Computed values

According to DFT-PBE, trigonal Zn2SSe (P3m1, trigonal) (+2% (0001) biaxial strain) has a mean atomic volume of 22.4 Å³/atom. According to DFT-PBEsol, MnTiO3 (R3c) (at 8 GPa) has a maximum site-projected spin moment of 4.042 μB. As measured, MnTiO3 (R3c) at ambient pressure has an ordered moment of 3.9 μB (for Mn, 2 K, neutron diffraction). According to DFT (r2SCAN), hexagonal Fe6GaSn (P-6m2, hexagonal) (nonmagnetic calculation) (remark: doubtful: it includes the strain energy of another functional's geometry) has a ΔE relative to the FM-initialized calculation of 964.5 meV per Fe atom. At the HSEsol level, tetragonal Cu4GaTaO8 (I-4m2, tetragonal) shows a maximum site-projected spin moment of 0.729 μB. According to DFT-PBEsol, hexagonal CrFeB4 (P-6m2, hexagonal) has a density of states within about 0.2 eV of the Fermi energy of 0.478 states/eV per atom. At the GFN1-xTB (tight binding) level, 3C-silicon carbide (-0.5% (111) biaxial strain) shows a lowest q = 0 optical phonon frequency ν_opt (minus sign if imaginary) of 691.3 cm-1. At the DFT-PBEsol level, monoclinic Sn2GeSiN4 (P21, monoclinic) (cell parameters taken from Zn2GeSiN4) (remark: doubtful: the gap is so narrow that the bands may be crossed or inverted) shows a calculated electronic band gap of 0.13 eV. According to SevenNet-0 (machine-learned potential), L10 NiPt (P4/mmm) has an E_f of -0.11 eV atom⁻¹. Experiment gives Pt0.5Ni0.5 (alloy, Fm-3m) a formation enthalpy of -9.264 kJ/mol (298 K, solid solution, from solid Pt and Ni).